First-principles data

| crystal | space group | case | functional | remark | work function [eV] | experiment |
|---|---|---|---|---|---|---|
| (110)-oriented zinc blende HgSe surface | - | 19.9 Å film | PBEsol | - | 5.31 | - |
| Rh | Fm-3m | (111) surface, 4.4 Å film | PW91 | - | 5.20 | work function = 5.46 eV (single crystal, (111) face, recommended value from a review of measurements) |
| TiCoSi (titanium cobalt silicide) | Pnma | (001)-oriented surface, 6.9 Å film | PBE | - | 3.82 | - |
| HfTaSe4 (hafnium tantalum selenide) | P2/m | ultrathin sheet, 2 layers | optB88-vdW | - | 4.99 | - |
| RuPt | P-6m2 | (11-20) surface, 5.5 Å film | r²SCAN+rVV10 | - | 5.02 | - |
| 2H-NbS2 | - | ultrathin sheet, 4 layers | r²SCAN | - | 6.23 | - |
| MoRuSi (molybdenum ruthenium silicide) | F-43m | (110)-oriented surface, 8.1 Å film | PBEsol | - | 4.45 | - |
| La3ScGe3 (lanthanum scandium germanide) | P-6m2 | (11-20)-oriented surface, 4.7 Å film | PBE | - | 2.88 | - |
| Sb4SSe2Te3 | - | bromine dopant on a selenium site (Br_Se) (6-fold site) in a sheet, 1 in 4 | HSE06 | doubtful | 4.41 | - |
| (100)-oriented PdSeS surface | Pca2_1 | 11.5 Å film | HSE06 | doubtful: the run may have ended in a false, metastable or unconverged electronic or spin state | 4.88 | - |
| CoNiCu | Imm2 | (110) surface, 10.1 Å film | r²SCAN | - | 4.89 | - |
| (110)-oriented B2 RuAl surface | - | 8.5 Å film | PBEsol | - | 4.77 | - |
| ScTaC2 | R-3m | (11-20) surface, 4.8 Å film | LDA | - | 4.20 | - |
| Mn2AuAl intermetallic | Pmmm | (110)-oriented surface, 9.0 Å film | PBE | - | 4.55 | - |
| WP (tungsten phosphide) | P-6m2 | (11-20)-oriented surface, 6.4 Å film | revPBE | - | 4.40 | - |
| SrFe2As2 (strontium iron arsenide) | I4/mmm | (101)-oriented surface, 7.5 Å film | PBE | - | 3.98 | - |
| ZrSnS2Se2 | Pm | ultrathin sheet, 2 layers | optB86b-vdW | doubtful | 6.15 | - |
| (010)-oriented VMo2GeSi5 surface | Cm | 6.8 Å film | r²SCAN | doubtful | 4.16 | - |
| Nb2Cr2CN | P21/m | (010) surface, 7.6 Å film | PBEsol | doubtful | 4.03 | - |
| PdNiGe2 (palladium nickel germanide) | Pmn2_1 | (010)-oriented surface, 11.2 Å film | PBEsol | - | 4.64 | - |
| TiSb2 (titanium antimonide) | I4/mcm | (101)-oriented surface, 11.0 Å film | r²SCAN | - | 4.32 | - |
| fluorite-type CoSi2 | Fm-3m | (111) surface, 15.3 Å film | PBE | - | 5.08 | CoSi2 (Fm-3m): work function = 4.4 eV |
| IrO2 (iridium oxide) | - | (100) surface slab, about 11 Å thick, with Se for the outermost O | PBE | - | 4.95 | - |
| Fe3Ni2 intermetallic | C2/m | (110)-oriented surface, 7.5 Å film | PBE | - | 4.01 | - |
| CoCuSi4 (cobalt copper silicide) | R-3m | (11-20)-oriented surface, 5.8 Å film | BLYP | - | 4.47 | - |
| AuCdSb (gold cadmium antimonide) | F-43m | (110)-oriented surface, 9.4 Å film | PBE | - | 4.27 | - |
| NiS2 | Pnma | (001) surface, 5.5 Å film | WC | - | 5.06 | - |
| PtNiGe2 (platinum nickel germanide) | Pmn2_1 | (100)-oriented surface, 3.6 Å film | PBE | - | 4.89 | - |
| (001)-oriented rutile-type OsO2 surface | - | 8.0 Å film | LDA | - | 4.42 | - |
| MoCo | P4/mmm | (101) surface, 8.5 Å film | PBEsol | - | 5.05 | - |
| TaWMoS6 (tantalum tungsten molybdenum sulfide) | - | selenium dopant on a sulfur site (Se_S) (next to 1 Ta and 2 W) in a sheet, 1 in 30 | r²SCAN | - | 5.88 | - |
| PdPt2Co3O6 (palladium platinum cobalt oxide) | C2/m | (010)-oriented surface, 12.7 Å film | PBEsol | - | 4.71 | - |